crystal	space group	case	theory	remark	result	expt.
Ge3Te4	R-3m	-	HSE06	doubtful	DOS within ~0.2 eV of EF 0.581 states/eV per atom	-
scandium rhodium copper silicide (ScRhCuSi2)	I-4m2, #119	-	PBEsol	-	formation enthalpy -0.78 eV/atom	-
tungsten titanium carbide (W2Ti3C5)	P-6m2, #187	-	MACE-MPA-0 (machine-learned potential)	-	atomic volume 10.5 Å³ per atom	-
Cu2ZnSnSeSTe2	Cm	-	r2SCAN	-	density ρ 5.646 g/cm3; mean NN distance 2.421 Å; a-axis lattice constant 8.198 Å; lattice constant b 8.329 Å; unit-cell edge length c 7.126 Å; angle β between the conventional lattice vectors a and c 125.0 degrees	-
copper magnesium arsenide (CuMgAs)	P6_3mc, #186	-	HSE06	-	formation enthalpy -0.43 eV/atom	-
TiTaVC2	C2	-	HSE06	-	computed energy gap 0.00 eV	-
L10 NiPt	P4/mmm	-	LAK	-	net spin moment 0.68 μ_B/atom	Ni0.5Pt0.5 (alloy, Fm-3m): saturation moment per atom = 0.22 μB (average moment per atom)
molybdenum palladium germanide (MoPdGe)	P-62m, #189	-	optB88-vdW	-	DOS within ~0.2 eV of EF 0.826 states/eV per atom	-
lutetium chromium gold carbide (Lu2CrAuC)	P4/mmm, #123	external pressure of 4 GPa	r²SCAN+rVV10	doubtful: differences from other cells or methods may come from unequal k-meshes, smearings or other settings	largest atomic spin magnetic moment 2.346 μB	-
rubidium potassium gold carbide (RbKAu2C4)	P-4m2, #115	-	TASK	doubtful	mh* (harmonic average over directions) 0.690 m_e	-
Li2GaBS4	I-4	-	HSE06	-	computed energy gap 4.04 eV	-
ZrGaAl2	I4/mmm	-	LDA	-	atomic volume 16.8 Å³ per atom	-
intermetallic NbRu2Cu	Fm-3m, #225	-	HSE06	-	DOS within ~0.2 eV of EF 0.988 states/eV per atom; mean magnitude of the group velocity on the Fermi surface 3.477 10⁵ m/s; G_Hill 76.11 GPa; Hill-averaged Young's modulus 206.6 GPa; elastic tensor component C11 303.4 GPa; elastic tensor component C12 210.4 GPa	-
GaAl6Sb3As4	C2/m, #12	-	r2SCAN	-	compression modulus 72 GPa	-
WReS3Te	P3m1, #156	-	r²SCAN+D3(BJ)	without LO-TO splitting	highest Γ-point phonon frequency 433 cm^-1	-
CdHgSeTe	Pm, #6	+0.8% uniaxial strain parallel to [001]	Stillinger-Weber (force field)	-	lowest optical phonon frequency at Γ (imaginary shown as negative) 46.80 cm^-1	-
AgZrPd2	P4/mmm	-	HSE06	doubtful: it includes the strain energy of another functional's geometry	formation enthalpy -0.64 eV/atom	-
tin zinc oxide (Sn3ZnO4)	Amm2, #38	-3% biaxial strain parallel to (001)	MACE-MPA-0+D3(BJ) (machine-learned potential)	-	atomic volume 17.6 Å³ per atom	-
chalcopyrite CuGaTe2	I-42d	+1% uniaxial strain along [100]	PBEsol	without LO-TO splitting	highest Γ-point phonon frequency 204 cm^-1	-
intermetallic FeCu2Ga4	I4/mmm, #139	-	HSE06	-	lowest optical phonon frequency at Γ (imaginary shown as negative) 76.42 cm^-1	-
rhodium copper telluride (RhCuTe4)	P2/m, #10	-0.8% uniaxial strain parallel to [100]	SevenNet-l3i5 (machine-learned potential)	without LO-TO splitting	highest Γ-point phonon frequency 187 cm^-1	-
half-Heusler ZrCoAs	-	-	PBEsol	doubtful	CBM effective mass 2.30 m_e	-
intermetallic Mo3Cr	Immm, #71	-1% biaxial strain parallel to (001)	r2SCAN	-	DOS within ~0.2 eV of EF 0.607 states/eV per atom; mean magnitude of the group velocity on the Fermi surface 6.414 10⁵ m/s; ΔE vs. the undeformed cell 4.035 meV atom⁻¹; average in-plane stress (tensile positive) -4.707 GPa	-
Ga2BP3	Imm2	-	HSE06	-	computed energy gap 1.52 eV	-